Computed values

ordered Cd0.5Hg0.5S (R3m), +1% uniaxial deformation along [11-20] by PBE → lowest zone-centre optic mode frequency (negative when imaginary) 31.34 1/cm
SiO2 (Pna21) by PET-MAD-S 1.6 (machine-learned potential) → volume per atom 14.7 Å3/atom [experiment: SiO2 (P3221): volume 12.56 Å³/atom (diffraction)]
ordered Hg0.25Zn0.75S0.75Se0.25 (P3m1) by Stillinger-Weber (force field) → C44 27.97 GPa, polycrystalline Poisson's ratio ν (Hill average) 0.336, isotropic aggregate V_P 4.749 km s⁻¹, polycrystalline shear wave velocity 2.358 km s⁻¹, Debye temperature Θ_D from the average sound velocity 281.6 K
ordered In0.5Ga0.5S (R3m) by PET-OMAD-S+D3(BJ) (machine-learned potential) → bulk modulus 40 GPa
LaB6 (Pm-3m) by PET-OMAD-S (machine-learned potential) → volume per atom 10.3 Å3/atom [experiment: volume 10.26 Å³/atom (diffraction)]
Cd3BeS3Se (P3m1) by PET-MAD-S 1.6 (machine-learned potential) → volume per atom 23.3 Å3/atom
Au2I3 (R-3c) by PBEsol → volume per atom 30.0 Å3/atom
PdAuAg6 (P4/mmm), -2% uniaxial deformation along [001] by MS2 → electronic density of states near the Fermi level (within about 0.2 eV) 0.235 states/eV per atom
Li2TaSbO6 (R3) by PBE → directional harmonic mean hole mass ⟨1/m_h*⟩⁻¹ 3.876 mₑ
SnZnO2 (P4mm) by optB88-vdW (remark: doubtful) → conduction-band effective mass 0.33 mₑ
InGa5As5Sb (P3m1), +2.4% (0001) biaxial strain, out-of-plane dimension fixed by r2SCAN → strain energy 13.19 meV per atom, direction-averaged in-plane stress σ_ip (positive for tension) 3.438 GPa
Y2NiCoO6 (P-6m2) by PBEsol (remark: not the ground state) → magnetization M 0.22 Bohr magnetons per atom
InGaS3 (R3c) by MACE-MPA-0 (machine-learned potential) → VRH shear modulus G 10.75 GPa, Young's modulus (Voigt–Reuss–Hill average) 30.41 GPa, C11 97.21 GPa, C12 76.70 GPa, C13 27.14 GPa, C33 90.01 GPa
Ir2TlPb2 (P-3m1), +2.4% uniaxial deformation along [0001] by PET-OMat-S (machine-learned potential) → strain energy 1.361 meV per atom, uniaxial stress σ (positive in tension) 0.831 GPa
Sb2SeTe2, freestanding sheet, in-plane strain: +2.4%, biaxial by PBEsol → strain energy 8.352 meV per atom, mean normal membrane stress (tension positive) 1.821 N/m
HfZrTiGeO8 (I-4), +0.75% uniaxial strain along [001] by optB88-vdW → theoretical minimum direct energy gap 3.446 eV
PtNiGe2 (Pmc21), under biaxial strain of -0.8% in the (001) plane by PBE → electronic density of states near the Fermi level (within about 0.2 eV) 0.290 states/eV per atom, strain energy 1.164 meV per atom, direction-averaged in-plane stress σ_ip (positive for tension) -1.356 GPa
C54-TiSi2, -1.5% uniaxial deformation along [001], cell otherwise fixed by MACE-MPA-0 (machine-learned potential) → strain energy 3.786 meV per atom, uniaxial stress σ (positive in tension) -5.885 GPa
ordered W0.5Mo0.5Se1.75Te0.25 (Pm) by HSE06 → theoretical E_gap 1.18 eV
Li3La (Pm-3m) by r2SCAN → theoretical E_gap 0.00 eV
Ba2LaFeO6 (Fm-3m) by PW91+U → maximum spin magnetic moment on a single atom 2.922 μ_B
TiMoN2 (P-6m2), under biaxial strain of +0.8% in the (0001) plane by LDA → electronic density of states near the Fermi level (within about 0.2 eV) 0.377 states/eV per atom, avg. Fermi velocity v_F 2.094 10⁵ m/s, strain energy 3.111 meV per atom, direction-averaged in-plane stress σ_ip (positive for tension) 6.244 GPa
TaW2N3 (P-6m2) by PBE → heat of formation -0.41 eV atom⁻¹
Ta3CP2 (Amm2) by r2SCAN → heat of formation -0.31 eV atom⁻¹